First-principles data

merenskyite (palladium ditelluride), +2% axial strain along [11-20] at fixed cross-section; LDA+SOC; calculated bandgap energy: 0.00 eV [experiment: unstrained PdTe2 (C6, P-3m1): band gap 0 eV (a metal, no gap)]
tetragonal BaMgAsBr [P4/nmm], biaxially strained by +2% in the (110) plane; DD-r2SCANH+SOC; calculated bandgap energy: 2.36 eV
zircon-type dysprosium orthovanadate; HSE03; calculated bandgap energy: 3.69 eV [experiment: optical gap 3.72 eV (roughly, at an unstated temperature, by diffuse reflectance, on a polycrystal)]
orthorhombic Mg-Hf-Ni-Pd compound Mg3Hf3NiPd5 [Cmm2], at p = 4 GPa; HSE12s; calculated bandgap energy: 0.00 eV
tetragonal Au2BrI [P-421m]; HSE06+D3(BJ) (remark: doubtful: it relaxed to a cell whose proportions differ from the given one's by over 8%); calculated bandgap energy: 2.67 eV
Ba4MgSe5 [R-3m]; HSE06; calculated bandgap energy: 2.66 eV
NaTlCdS2 [C2/m]; HLE16; calculated bandgap energy: 2.51 eV
orthorhombic indium gallium nitride (In4GaN5) [Imm2]; HSE06; calculated bandgap energy: 0.81 eV [experiment: Ga0.2In0.8N (alloy, P63mc): band gap 0.98 eV (film, 10 K, photoluminescence)]
NiPt5Fe2 [I4/mmm], -2.4% biaxial strain in the (001) plane; HISS; calculated bandgap energy: 0.00 eV
rhombohedral ScSb3STe5 [R3m]; HSE06; calculated bandgap energy: 0.71 eV
β′-MoO3 [P21/c], +2.25% shear strain between [010] and [001]; PBEsol; calculated bandgap energy: 1.37 eV [experiment: unstrained MoO3 (Pnma): optical gap 3.05 eV]
GaN (gallium mononitride), shear strain of +1.5% between the [0001] and [1-100] directions; r2SCAN; calculated bandgap energy: 2.28 eV [experiment: unstrained GaN (2H, P63mc): band gap 3.4 eV]
hexagonal Mg-Ag-Sn compound MgAgSn [P63/mmc]; PBEsol; calculated bandgap energy: 0.00 eV
rhombohedral yttrium indium sulfide (YInS2) [R-3m]; r2SCAN0; calculated bandgap energy: 2.38 eV
orthorhombic Cu2NiSiSe4 [Fmm2]; PBEsol+DMFT; calculated bandgap energy: 0.00 eV
tetragonal BaCu2BP [I4mm]; r2SCAN+D3(BJ)-ATM; calculated bandgap energy: 0.00 eV
ZnTe (zinc telluride); r2SCAN; calculated bandgap energy: 1.79 eV [experiment: band gap 2.26 eV]
tetragonal Cd-La-Cu-Ga compound CdLaCuGa2 [I-4m2]; HSE06; calculated bandgap energy: 0.00 eV
trigonal InAl2P2Sb [P3m1], using the GaAl2P2Sb cell parameters; HSE06; calculated bandgap energy: 0.00 eV
InGe [P4/mmm]; AM05; calculated bandgap energy: 0.00 eV
tetragonal Mg5S2Te3 [I-4m2], shear strain of +1.8% between the [110] and [001] directions; PBEsol; calculated bandgap energy: 2.22 eV
rhombohedral ruthenium copper bismuth oxide (RuCuBi2O6) [R3], at p = 2 GPa; PBEsol (remark: not the ground state); calculated bandgap energy: 0.00 eV
orthorhombic Ti-Rh compound TiRh2 [Cmmm]; optB88-vdW; calculated bandgap energy: 0.00 eV
rhombohedral Cd2InSbO6 [R3]; SCAN; calculated bandgap energy: 1.31 eV
rhombohedral lithium tantalum oxide (Li7TaO6) [R3], biaxially strained by -1.5% in the (11-20) plane; PBEsol; calculated bandgap energy: 4.47 eV
rhombohedral ZnAl4As4Se [R3m]; evGW0@r2SCAN; calculated bandgap energy: 2.32 eV
orthorhombic zirconium titanium nitride (Zr2TiN) [Immm]; HISS; calculated bandgap energy: 0.00 eV
tetragonal Sr-Ca-Mg compound Sr2CaMg3 [P4/mmm]; BLYP; calculated bandgap energy: 0.00 eV
La6ZnGaIn4 [I4/mmm]; HSE06; calculated bandgap energy: 0.00 eV
orthorhombic indium hafnium fluoride (InHfF5) [Imm2]; HSE06; calculated bandgap energy: 4.66 eV
orthorhombic Pr-Pt compound PrPt5 [Cmmm]; N12; calculated bandgap energy: 0.00 eV
trigonal beryllium zinc telluride (BeZn5Te6) [P3m1]; HSE06; calculated bandgap energy: 2.38 eV